Calculated properties

formula & symmetry & case & functional & result & experimental value \\
\hline
CaMg2AsP & P21/m & carriers: holes & hybrid DFT (HSE06) & smallest eigenvalue of the HSE06 hole effective mass tensor 0.27 m0; HSE06-calculated hole mass m_h along the highest-mass direction 1.06 m0; assured hole density-of-states effective mass (HSE06) 0.54 m0; valence band complexity factor N_v*K* from HSE06 1.1; assured HSE06 complexity factor for holes 1.1; smallest HSE06-calculated vertical energy distance from the hole band to the next band near the VB edge 0.05 eV & - \\
CaNbO3 & Pnma & (100)-oriented surface & DFT (r2SCAN) & workfunction 2.91 eV & - \\
Cs3Ta2As4O12Cl & P21/c & - & DFT (r2SCAN) & bulk modulus K 25 GPa & - \\
Cs2Mg2CoSb3O12 & P-1 & - & hybrid DFT (HSE06) & calculated direct band gap 3.98 eV & - \\
Sc3V11C12 & Cm & - & DFT (r2SCAN) & net magnetic moment μ 0.00 μB/atom & - \\
ThTe4 & P4/nbm & - & r²SCANh & calculated direct band gap 1.49 eV; calculated band gap with SOC 1.17 eV; theoretical density 6.73 g/cm³; decomposition energy (negative if stable) 64 meV/atom & - \\
Zn15SnS16 & I-43m & - & r²SCANh & E_form -0.94 eV/atom & - \\
Ba5Sc2Nb3Te5 & I4/mmm & - & DFT (PBEsol) & calculated band gap E_g 0.00 eV & - \\
CoAl3O6 & R-3c & - & r²SCAN+U & calculated band gap E_g 3.19 eV & - \\
BaMn6O12 & C2/m & - & r²SCAN+U & theoretical density 5.17 g/cm³; decomposition energy (negative if stable) -4 meV/atom & - \\
Ti3Si2N6 & R-3m & partner: Au(111) & r²SCAN+rVV10 & W_ad on Au(111) (r²SCAN+rVV10) 0.63 J/m²; wetting ratio W_ad/2γ with Au(111) (r²SCAN+rVV10) 0.26; interfacial energy γ with the gold (111) surface calculated using r2SCAN+rVV10 0.80 J/m² & - \\
La2SbN & Cmcm & - & DFT (r2SCAN) & elastic shear modulus 30 GPa; E 78 GPa & - \\
chalcopyrite InGaP2 & I-42d & - & G0W0@r²SCAN (with r²SCAN's spin-orbit coupling added) & calculated lowest direct energy gap at the G0W0 level including spin–orbit interaction 1.99 eV; calculated offset of the smallest direct gap above the band gap in G0W0 with SOC 0.00 eV & - \\
Lu2Co3Ga & P63/mmc & - & DFT (r2SCAN) & maximum magnetic moment on an individual atom 1.66 μ_B; magnetic polarization J 0.48 T; modulus of the electron spin polarization P(E_F) 56 %; energetic preference for ferromagnetism over the lowest-lying alternative ordering 6 meV per magnetic atom & - \\
Be31GeTe32 & P-43m & - & hybrid DFT (HSE06) & calculated band gap E_g 1.51 eV & - \\
NaSiSe2 & P2/c & start: r²SCAN & G0W0@r²SCAN & minimum direct G0W0 band gap (r2SCAN starting point) 3.47 eV; lowest direct bandgap relative to the fundamental bandgap (one-shot GW from r2SCAN) 0.00 eV & - \\
alpha-Zn3V2O8 & - & - & hybrid DFT (HSE06) & calculated direct band gap 4.40 eV & band gap 2.96 eV (powder, UV-vis absorption edge with integrating sphere) \\
RbHTe2O6F2 & P1 & - & r²SCAN+rVV10 & elastic shear modulus 12 GPa; E 31 GPa & - \\
Ag2Ta6N5 & P-3m1 & - & DFT (LDA) & bulk modulus K 276 GPa & - \\
Sr7Ta2O12 & R32 & - & DFT (r2SCAN) & elastic shear modulus 49 GPa; E 126 GPa & - \\
Ba2Sb2O5 & P21/m & - & DFT (r2SCAN) & theoretical density 5.23 g/cm³; decomposition energy (negative if stable) 8 meV/atom; atomisation energy per atom 4.84 eV/atom & - \\
Li3VO4 & Pmn21 & (120) surface & DFT (r2SCAN) & E_surf 0.56 J/m² & - \\
Cd(OH)Cl & P-3m1 & (0001) surface & r²SCAN+rVV10 & semilocal IP 8.28 eV; semilocal EA 5.69 eV & - \\
Fe2PtB2 & Cmmm & (111)-oriented surface & DFT (r2SCAN) & workfunction 5.07 eV & - \\